First-principles data

According to PET-OMAD-S (machine-learned potential), tetragonal Al<sub>4</sub>NbRu<sub>5</sub> (P4/mmm, tetragonal) (remark: without LO-TO splitting) has a highest optical phonon frequency at Γ of 361 cm-1.
According to PBEsol, tetragonal Mg<sub>2</sub>S<sub>4</sub>Sn (I-42m, tetragonal) has a Debye temperature from elastic constants of 234.2 K.
According to LDA, ZrSnS4 (C2/m) has a ΔH<sub>f</sub> of -1.12 eV per atom.
At the PBEsol level, orthorhombic Co<sub>5</sub>Ge<sub>3</sub>Pd (Amm2, orthorhombic) shows a ρ of 9.333 g/cc, an average distance from each atom to its closest neighbor of 2.315 Å, a lattice constant a of 3.556 Å, a length of lattice vector b of 10.46 Å, a cell parameter along the c axis of 5.919 Å and a mean distance between the Co site and its first-shell neighbors of 2.520 Å.
According to PBEsol, tetragonal Al<sub>3</sub>FePd<sub>2</sub> (P4/mmm, tetragonal) has a volume per atom of 13.2 Å3/atom.
At the r2SCAN+D3(BJ) level, C16H11ClO (P1) (+1% biaxial strain in the (001) plane) shows a distance from chlorine to the furthest atom in its first coordination sphere of 1.735 Å and a relative change in the (001) interplanar spacing of -0.870 %.
According to PET-MAD-S 1.6 (machine-learned potential), trigonal BO<sub>5</sub>PPb (P3<sub>1</sub>21, trigonal) (P = 6 GPa) has a volume per atom of 11.3 Å3/atom. In experiments on BO5PPb (P3121) at ambient pressure, the volume is 11.55 Å³/atom (diffraction).
According to r2SCAN, tetragonal In<sub>3</sub>LiP<sub>2</sub>Te<sub>2</sub> (P-4m2, tetragonal) has a harmonic mean of the directional hole effective masses of 0.306 m_0.
At the r2SCAN+rVV10 level, tetragonal BrCl<sub>14</sub>Sb<sub>3</sub> (I4/m, tetragonal) (remark: doubtful) shows a harmonic mean of the directional hole effective masses of 6.095 m_0.
According to PBEsol, zinc-blende SnTe has a ΔH<sub>f</sub> of 0.06 eV per atom. In experiments on SnTe (Fm-3m), the formation enthalpy is -60.67 kJ/mol (298 K, mass spectrometry of the vapour).
At the PBEsol level, tetragonal Ag<sub>2</sub>AlCuS<sub>4</sub> (I-4, tetragonal) shows a calculated band gap E<sub>g</sub> of 0.00 eV.
According to r2SCAN, orthorhombic Au<sub>2</sub>Ba (Cmmm, orthorhombic) has a ρ of 10.36 g/cc, an average distance from each atom to its closest neighbor of 3.026 Å, a lattice constant a of 4.842 Å, a length of lattice vector b of 8.375 Å, a cell parameter along the c axis of 4.201 Å and an average distance from the Au site to its 10 nearest neighbors of 3.355 Å.
According to RPA@r2SCAN, PbHgSe2 (P3m1) has a ΔH<sub>f</sub> of -0.37 eV per atom.
At the r2SCAN level, tetragonal Fe<sub>2</sub>S<sub>6</sub>Te (P4<sub>2</sub>/mnm, tetragonal) (P = 15 GPa) shows a volume per atom of 16.2 Å3/atom.
According to HSE06, monoclinic Ag<sub>4</sub>Au<sub>5</sub>Mn (P2/m, monoclinic) (remark: not the ground state) has a density of states N(E) averaged over approximately E<sub>F</sub> ± 0.2 eV of 0.269 states/eV per atom, a degree of spin polarisation around E<sub>F</sub> of -9.59 % and a largest single-site spin moment (m<sub>max</sub>) of 4.556 Bohr magnetons.
At the SCAN level, trigonal Ga<sub>2</sub>MgPt<sub>2</sub>Sc (P-3m1, trigonal) (remark: doubtful: it includes the strain energy of another functional's geometry) shows a ΔH<sub>f</sub> of -1.06 eV per atom.
At the PET-OMat-S (machine-learned potential) level, trigonal Cd<sub>3</sub>Mg<sub>3</sub>S<sub>2</sub>Te<sub>4</sub> (P3m1, trigonal) shows a VRH shear modulus G of 13.10 GPa, an isotropic Young's modulus in the Voigt–Reuss–Hill (VRH) scheme of 35.32 GPa, an elastic modulus C<sub>11</sub> of 57.34 GPa, an elastic modulus C<sub>12</sub> of 31.57 GPa, an elastic modulus C<sub>13</sub> of 26.51 GPa and an elastic modulus C<sub>33</sub> of 64.46 GPa.
At the MS-B86bl level, hexagonal GaPtTi (P6<sub>3</sub>/mmc, hexagonal) shows a volume per atom of 15.2 Å3/atom.
According to HSE06+D3(BJ), monoclinic HfPt<sub>2</sub>Se<sub>4</sub>Te<sub>2</sub> (Cm, monoclinic) ((001)-plane biaxial strain: +2%, cell clamped out of plane) has a calculated smallest direct gap of 0.940 eV.
According to optB88-vdW, hexagonal Co<sub>4</sub>FePt (P6/mmm, hexagonal) (+1.5% [0001]/[11-20] shear strain) has a net magnetization of 1.62 Bohr magnetons per atom.
According to r2SCAN, hexagonal BaSn<sub>5</sub> (P6/mmm, hexagonal) has a lowest Γ-point phonon frequency excluding acoustic modes (imaginary reported as negative) of 33.47 cm-1.
According to TASK, rhombohedral S<sub>2</sub>SeZn<sub>3</sub> (R3m, rhombohedral) has a calculated smallest direct gap of 3.270 eV.
According to r2SCAN, triclinic Hf<sub>5</sub>Se<sub>8</sub>Zr (P1, triclinic) (under uniaxial strain of -1% in the [001] direction) has a lattice constant a of 7.310 Å, a length of lattice vector b of 7.321 Å, a cell parameter along the c axis of 7.354 Å, a ρ of 8.743 g/cc, an average distance from each atom to its closest neighbor of 2.664 Å and a shortest Se nearest-neighbour distance of 2.627 Å.
According to PBEsol, Ga2Se2Te (I41md) (+0.75% biaxial strain in the (001) plane) has an electron effective mass m* of 0.36 m_0.